Compound & Space group & System & Theory & Result & observed \\
\hline
Pb6SSe2Te3 & C2 & +2.4% biaxial strain in the (100) plane & GGA-PBE & calculated lowest direct bandgap 0.585 eV & - \\
SnGe3Si2N8 & Pm & - & GGA-PBE & calculated lowest direct bandgap 2.001 eV & - \\
tetragonal SnSiO4 & I41/a & - & HSE06@PBE & calculated lowest direct bandgap 3.916 eV & - \\
rhombohedral Sn2ZnMgO6 & R3 & (11-20)-plane biaxial strain: +3% & HSE06@PBE & calculated lowest direct bandgap 3.355 eV & - \\
hexagonal LiO & P63/mmc & (0001)-plane biaxial strain: -0.75% & PBE0@PBE & calculated lowest direct bandgap 5.202 eV & unstrained LiO (P63/mmc): optical gap 3.0 eV (powder, 295 K, UV/Vis diffuse reflectance) \\
ScLuO3 & P3m1 & +2.4% biaxial strain in the (0001) plane, other dimensions held & MS2 & calculated lowest direct bandgap 4.168 eV & - \\
NaMnAs & P4/nmm & - & HSEsol & calculated lowest direct bandgap 1.836 eV; maximum local spin moment 4.081 μB & ordered moment 4 μB (tetragonal Cu2Sb-type, powder, for Mn, neutron diffraction) \\
zinc-blende AlSb & - & - & GW (G0W0 from PBE) & calculated lowest direct bandgap 2.205 eV & smallest direct gap 2.3 eV (zincblende, 0 K, at zone centre) \\
LaLuO3 & P3m1 & +0.8% uniaxial strain along [0001] & WC & calculated lowest direct bandgap 4.229 eV & unstrained LaLuO3 (perovskite, Pnma): optical gap 5.6 eV \\
B4 MgO & - & (0001)-plane biaxial strain: +1.5% & r2SCAN meta-GGA & calculated lowest direct bandgap 3.835 eV & unstrained MgO (NaCl type, Fm-3m): band gap 8.0 eV \\
Ruddlesden-Popper Ba2SnO4 & I4/mmm & -3% biaxial strain in the (110) plane & PBE0@PBE & calculated lowest direct bandgap 5.788 eV & - \\
rhombohedral TiCs4GeCl12 & R-3m & - & HSE03 & calculated lowest direct bandgap 3.390 eV & - \\
PbCdSe2 & P3m1 & at 2 GPa & HSE06@PBE & calculated lowest direct bandgap 2.187 eV & - \\
rhombohedral SnHfZn2O6 & R3 & at 4 GPa & HSE06@PBE & calculated lowest direct bandgap 4.721 eV & - \\
NbWReS6 & - & sheet, -1% uniaxial strain in its plane, at right angles to a shortest lattice vector & DFT-LDA & calculated lowest direct bandgap 1.372 eV & - \\
berlinite (AlPO4) & P3121 & on the lattice of GaPO4 & r2SCAN meta-GGA & calculated lowest direct bandgap 6.553 eV & - \\
tetragonal ZnMgO2 & P-4m2 & (001)-plane biaxial strain: -1.2% & GGA-PBEsol & calculated lowest direct bandgap 1.875 eV & ZnMgO2 (alloy, P63mc): band gap 4.5 eV (film) \\
tetragonal WHfO5 & I4mm & fixed TiWO5 cell & HSEsol & calculated lowest direct bandgap 3.043 eV & - \\
4H-Si & P63/mmc & - & GGA-PBEsol & calculated lowest direct bandgap 1.156 eV & Si (Fd-3m): smallest direct gap 3.4 eV (298 K, at Γ) \\
trigonal Al2GaN3 & P3m1 & +4.5% shear deformation between [11-20] and [1-100] & GGA-PBE & calculated lowest direct bandgap 2.564 eV & Al2GaN3 (alloy, P63mc): band gap 4.87 eV (film, optical transmittance and reflectance) \\
4H-SiC & - & uniaxial [1-100] strain of +2.4% & HSE06 hybrid DFT & calculated lowest direct bandgap 4.304 eV & unstrained SiC (cubic, F-43m): smallest direct gap 6.0 eV (300 K) \\
tetragonal CdCs2F2Cl2 & P4/mmm & - & r2SCAN meta-GGA & calculated lowest direct bandgap 4.501 eV & - \\
tetragonal TiHf3O8 & P-4m2 & at 12 GPa & PBE0 & calculated lowest direct bandgap 4.606 eV & - \\
BaPbTi2O6 & Pmm2 & - & GGA-PBEsol & calculated lowest direct bandgap 2.161 eV & - \\